DFT (r2SCAN) predicts that Ni6MnGe [P4/mmm, #123] has a largest atomic moment of 3.55 μB, a magnetisation of 0.85 T, a size of the spin polarisation at Fermi level of 31 % and a lead of parallel spins over the best other order of 35 meV per magnetic atom.

DFT (r2SCAN) gives Nb5Sr3O15 [P4/mbm, #127] a formation energy of -3.10 eV/atom.

DFT (r2SCAN) predicts that TaThC2 [Pnma, #62] has a density of 12.12 g/cm³, an energy above competing phases of -46 meV/atom, a cohesive energy of 7.88 eV/atom and a states at Fermi level of 0.31 per eV per atom.

r2SCAN+rVV10 predicts that SrCu2O2 [I41/amd] has a bulk modulus of 87 GPa.

r2SCAN+rVV10 gives the Dy2GeBr2 (0001) surface [P-3m1, #164] a surface energy of 0.11 J/m2.

r2SCANh gives In2Si2O7 [C2/m] a volume of 11.9 Å³/atom. As measured, it has a volume of 11.89 Å³/atom (300 K, diffraction).

DFT (r2SCAN) gives AlTi2N [Cmcm, #63] (NM calculation) a density of 4.42 g/cm³, a cohesive energy of 5.64 eV/atom and a states at Fermi level of 0.617 per eV per atom. Experimentally, AlTi2N (H phase, P63/mmc) has a density of 4.31 g/cm³ (298 K, from X-ray lattice parameters).

DFT-PBEsol predicts that InCdAsS [R3m, #160] (compare: mixture) has a volume in PBEsol of 26.52 Å³ per atom and a formation energy in PBEsol of -0.397 eV per atom.

DFT (r2SCAN) predicts that ZrCo4B4 [P42/n] has a largest atomic moment of 0.70 μB, a magnetisation of 0.00 T, a size of the spin polarisation at Fermi level of 0.00 % and a lead of parallel spins over the best other order of -26 meV per magnetic atom.

DFT (r2SCAN) gives HgCd2 [I4/mmm] a volume of 22.8 Å³/atom.

Boltzmann equation in r2SCAN+rVV10, with Bi's mass set to 74.9 gives InBiSe3 [R3m, #160] (temperature: 300, grain: 20, mass of: Bi, mass: 74.9) a mean lattice thermal conductivity in grains of 20 nm at 300 K by the Boltzmann equation in r2SCAN, with one element's mass changed of 0.69 W/(m K).

hybrid DFT (HSE06) predicts that Ga2BaAs2 [P21/c, #14] has a magnetic moment of 0.00 μB/atom.